Computed values

K2NaCuF6 (Fm-3m) was studied in TM, where its maximum site-projected spin moment equals 1.138 μB.
When LiTa3O8 (C2/c) is measured, the volume is 11.41 Å³/atom (diffraction). lithiotantite (LiTa3O8) was studied in GGA-PBEsol, where its mean atomic volume equals 11 Å³/atom.